DFT results

* Cu2 Ge1 S2 Te2 Zn1 (P1), neutral S vacancy defect (Vac_S): r2SCAN change in total cell magnetization due to one vacancy 0.00 μB
* Ga1 N1 Sr1(001) (P4/nmm), slab: large: the study of adsorption in HSE06 (starting from r2SCAN's structures) H adsorption energy (HSE06) -0.58 eV
* LaWBO6 (P21): r2SCAN+rVV10 net magnetization 0.00 μ_B/atom
* Cd3 O1 Ti3 (Fd3̄m): r2SCAN+rVV10 net magnetization 0.00 μ_B/atom
* NaZr2Cl6F2 (Immm): r2SCAN+rVV10 interlayer sliding barrier 4.66 meV/Å^2, sliding energy barrier (higher value if there are two interlayer gaps) 4.66 meV/Å^2
* Bi1 Co1 Zr1 (F4̄3m): RPA on RPBE's orbitals, for r2SCAN+rVV10's lowest face surface energy γ (RPA) 1.71 J/m²
* Mg1 O4 Se1(112) (Cmcm): r2SCAN+rVV10 electron affinity at the semilocal level 4.68 eV, E_vac − E_VBM (semilocal DFT) 8.64 eV
* As16 H1 Hf8 (Pm), non-spin-polarized: r2SCAN V/N 18.1 Å³ per atom
* Ba2 O4 Pb1 (Pbam): r2SCAN ΔHf -2.15 eV atom⁻¹
* La2 Rh4 Sb3(111) (Cmce), slab: large: r2SCAN N adsorption energy (r2SCAN) -0.62 eV, O adsorption energy (r2SCAN) -1.82 eV, nitrogen adsorption energy minus oxygen adsorption energy with the r2SCAN meta-GGA functional 1.201 eV
* N4 Th3 (R3̄m): r2SCAN ΔHf -1.84 eV atom⁻¹; vs lab value: formation enthalpy -1290 kJ/mol (298 K)
* Ca2 O4 Sn1 (Pbam): r2SCAN crystal elongation from the Wulff construction 1.436, particle flatness (Wulff model) 1.07, area fraction of the dominant facet family in the Wulff shape 37 %, Wulff-shape surface energy Σγ_hkl A_hkl/ΣA_hkl 1.16 J/m², formation energy ΔEf for a 5 nm crystallite -2.605 eV atom⁻¹, sphericity (Wulff construction) 0.90
* Bi1 Br4 O4 Sb3 (Amm2): the single-layer tool (HSE06, on r2SCAN+rVV10's structure) band gap Eg of an isolated single layer at the HSE06 level 2.64 eV
* Ga4 P4 S1 Zn1 (R3m): r2SCAN net magnetization 0.00 μ_B/atom
* tetragonal WO₃(001) (P4/nmm): band alignment in G0W0 (on r2SCAN's bands) quasiparticle ionisation energy (IE) from G_0W_0 8.57 eV, G0W0 electron affinity of the most stable surface 6.84 eV; vs lab value: WO3 (P21/c): electron affinity 6.4 eV
* HfZr2Fe9 (P3m1): r2SCAN ρ_calc 8.43 g/cm³, decomposition energy ΔEd (compound minus competing phases) 18 meV per atom, cohesive energy (E_coh) 5.13 eV atom⁻¹, DOS at EF 0.43 per eV per atom
* alpha-Zn₃V₂O₈: G0W0 from r2SCAN (with r2SCAN's spin-orbit coupling added) calculated difference between the direct and fundamental band gaps (G0W0+SOC) 0.07 eV
* MgCl₂·2H₂O (C2/m): r2SCAN+rVV10 ρ_calc 1.99 g/cm³, decomposition energy ΔEd (compound minus competing phases) -5 meV per atom, cohesive energy (E_coh) 3.68 eV atom⁻¹
* Cs2LiVO4 (Cmc21): r2SCAN V/N 18.9 Å³ per atom; vs lab value: volume 19.02 Å³/atom (diffraction)
* Fe (Im-3m), no spin: r2SCAN ρ_calc 9.16 g/cm³, cohesive energy (E_coh) 3.61 eV atom⁻¹, DOS at EF 2.641 per eV per atom; vs lab value: Fe (Im-3m): density 7870 kg/m³ (at STP), cohesive energy 4.28 eV per atom
* Pu2B3C2 (Cmmm): r2SCAN ρ_calc 10.48 g/cm³, decomposition energy ΔEd (compound minus competing phases) 46 meV per atom, cohesive energy (E_coh) 6.20 eV atom⁻¹, DOS at EF 0.52 per eV per atom
* Ag5 Al1 Mg2 (P4/mmm): r2SCAN V/N 17.2 Å³ per atom
* Br3 Li13 N10 P4(100) (Fm3̄m): r2SCAN (remark: may be polar) surface energy γ 1.26 J/m²
* WMo2NiB3 (Cmcm): r2SCAN calculated band gap Eg 0.00 eV